Benchmark for CeAlSi (I41md)

Lattice constant a: lab: 4.251 Å (powder X-ray diffraction) | calculated: DFT-PBEsol 4.147 Å
Lattice constant c: lab: 14.571 Å (powder X-ray diffraction) | calculated: DFT-PBEsol 14.53 Å